Compound; Symmetry; Case; Functional; Remark; Result; expt.
CdI2-type hafnium(IV) selenide; -; free-standing 2D crystal, 2-layer stack; HSE06; -; E_vac − E_CBM 4.9 eV; -
orthorhombic-I HfO2; Pbca; (001) surface, 10.1 Å film; PBEsol; -; E_vac − E_CBM 3.9 eV; HfO2 (phase not stated): electron affinity = 2.7 eV
Ga1 In3 Te4; Cmcm; -; PBE; -; formation energy from the elements -0.3 eV per atom; -
NiSi (nickel monosilicide); Pmmn; -; PET-OMat-S (machine-learned potential); -; V/N 12 Å³ per atom; NiSi (Pnma): volume = 12.10 Å³/atom (diffraction)
TiTaO4; I41md; (110) surface, 7.1 Å film; PW91; doubtful; DOS within ~0.2 eV of EF 0.241 states/eV per atom; -
CaAl2Si2; P-3m1; (11-20) surface, 8.3 Å film; PBE; -; E_vac − E_CBM 3.5 eV; -
rhombohedral chromic chloride; -; free-standing 2D crystal, 2-layer stack; r²SCAN+rVV10; doubtful; electron effective mass m* 5.37 m0; -
CsCl (caesium chloride); -; thin (110)-oriented layer, ≈8-Å-thick layer; r2SCAN; -; IP 5.7 eV; -
As2 Ga1 In3 Sb2; Cm; -; r2SCAN; -; formation energy from the elements -0.3 eV per atom; -
WS2; P63/mmc; -; GFN1-xTB (tight binding); -; "computed widest band gap in the vicinity of the Fermi level 1.846 eV; computed electronic gap between occupied and empty levels 1.846 eV"; band gap = 1.4 eV (bulk, indirect)
NbW; Cmmm; (100) surface, 6.4 Å film; PBEsol; -; DOS within ~0.2 eV of EF 1.817 states/eV per atom; -
gamma-InSe; R3m; sheet, 2 layers; HSE06@PBE; -; E_vac − E_CBM 4.4 eV; InSe (layered, R3m): electron affinity = 4.45 eV (few layers)
NbGe2 (niobium digermanide); P6222; (0001) surface plane, 11.4 Å thick film; r2SCAN; doubtful: it includes the strain energy of another functional's geometry; specific surface energy 1.9 J m-2; -
As3 Ga1 In2(100) surface; Imm2; 4.2 Å thick film; PBE+D3; -; IP 5.1 eV; -
Cd4SnSiO8; F-43m; -; SevenNet-l3i5 (machine-learned potential); -; formation energy from the elements -1.5 eV per atom; -
PtPdSi2; Pmc21; -; PET-OMAD-S (machine-learned potential); -; "isotropic shear modulus μ (Hill approximation) 59.72 GPa; modulus of elasticity (Hill average) 160.4 GPa"; -